Simulation summary

Within HSE06, fergusonite LuNbO$_4$ ((001) in-plane biaxial strain of -1%) (remark: without LO-TO splitting) is found to have a highest-frequency Γ mode without LO–TO splitting of 840 1/cm. Within r2SCAN, TiAlSe in P4/nmm (on the lattice of ZrAlSe) (remark: without LO-TO splitting) is found to have a highest-frequency Γ mode without LO–TO splitting of 378 1/cm. Within PBEsol, O3 Se1 in No. 52 (remark: without LO-TO splitting) is found to have a highest-frequency Γ mode without LO–TO splitting of 735 1/cm. Cd3 Hg3 S4 Te2 in No. 156 was studied in PET-OMat-S (machine-learned potential) (remark: without LO-TO splitting), where its highest-frequency Γ mode without LO–TO splitting equals 262 1/cm. L12 TiCo$_3$ in No. 221 ((111) in-plane biaxial strain of -1.2%) was studied in PBEsol (remark: doubtful: the cells may be in different spin or electronic states, so their differences needn't come from the stated change; without LO-TO splitting), where its highest-frequency Γ mode without LO–TO splitting equals 298 1/cm. Within HSE06, Ta3Hg in Pm-3n (remark: without LO-TO splitting) is found to have a highest-frequency Γ mode without LO–TO splitting of 220 1/cm. As2 Ba1 Cu2 in No. 129 (under +2.4% shear between [001] and [100]) was studied in r2SCAN (remark: without LO-TO splitting), where its highest-frequency Γ mode without LO–TO splitting equals 190 1/cm. Ti2ZrMoC4 in Pmmm was studied in PET-OMat-S (machine-learned potential) (remark: without LO-TO splitting), where its highest-frequency Γ mode without LO–TO splitting equals 677 1/cm. BaSrLaRuO6 in R3 (-1.5% uniaxial strain along [11-20]) was studied in r2SCAN (remark: not the ground state; without LO-TO splitting), where its highest-frequency Γ mode without LO–TO splitting equals 730 1/cm. C1 Mg1 Y3 in No. 221 was studied in PBEsol (remark: without LO-TO splitting), where its highest-frequency Γ mode without LO–TO splitting equals 246 1/cm. TaW3Mo4 in Pmmm was studied in HSE12s (remark: without LO-TO splitting), where its highest-frequency Γ mode without LO–TO splitting equals 278 1/cm. MgCdPt2O6 in R3 (on the lattice of MgZnPt2O6) was studied in PBEsol (remark: without LO-TO splitting), where its highest-frequency Γ mode without LO–TO splitting equals 681 1/cm. YNaO2 in R-3m (on the lattice of YCuO2) was studied in r2SCAN (remark: without LO-TO splitting), where its highest-frequency Γ mode without LO–TO splitting equals 762 1/cm. Ba1 Ca2 La1 in No. 123 was studied in r2SCAN (remark: without LO-TO splitting), where its highest-frequency Γ mode without LO–TO splitting equals 142 1/cm. Within r2SCAN, Ac1 Ag1 O1 Te1 in No. 129 (remark: without LO-TO splitting) is found to have a highest-frequency Γ mode without LO–TO splitting of 396 1/cm. Mg7ZnSn4 in P-43m was studied in LDA (remark: without LO-TO splitting), where its highest-frequency Γ mode without LO–TO splitting equals 294 1/cm. Within r2SCAN, Al4P2AsSb in Pmm2 (at 2 GPa) (remark: without LO-TO splitting) is found to have a highest-frequency Γ mode without LO–TO splitting of 418 1/cm. Cr1 Ni5 in No. 123 was studied in MACE-MPA-0 (machine-learned potential) (remark: without LO-TO splitting), where its highest-frequency Γ mode without LO–TO splitting equals 267 1/cm. Within PBEsol, Cu1 Pd1 Rh1 Ti1 in No. 47 (remark: without LO-TO splitting) is found to have a highest-frequency Γ mode without LO–TO splitting of 243 1/cm. Within MACE-MPA-0 (machine-learned potential), Ag1 Cd1 Na1 S4 Si1 in No. 82 (lattice fixed to that of AgCuCdSiS$_4$) (remark: without LO-TO splitting) is found to have a highest-frequency Γ mode without LO–TO splitting of 524 1/cm. In experiments on unstrained Ca2 Cu1 O3 (Immm), the highest zone-centre phonon is 670 cm⁻¹ (powder, FTIR transmission). Ca2 Cu1 O3 in No. 71 (-3% strain along the [100] axis, no transverse cell relaxation) was studied in r2SCAN (remark: without LO-TO splitting), where its highest-frequency Γ mode without LO–TO splitting equals 659 1/cm. Within PBEsol, I3 P1 Zn3 in No. 6 (-3.6% strain along the [100] axis, no transverse cell relaxation) (remark: without LO-TO splitting) is found to have a highest-frequency Γ mode without LO–TO splitting of 392 1/cm. Au2 Ca1 Sr1 Zn1 in No. 44 was studied in r2SCAN (remark: without LO-TO splitting), where its highest-frequency Γ mode without LO–TO splitting equals 163 1/cm. Within r2SCAN, Al4 As3 In1 N2 in No. 119 (lattice fixed to that of GaAl$_4$N$_2$As$_3$) (remark: without LO-TO splitting) is found to have a highest-frequency Γ mode without LO–TO splitting of 571 1/cm.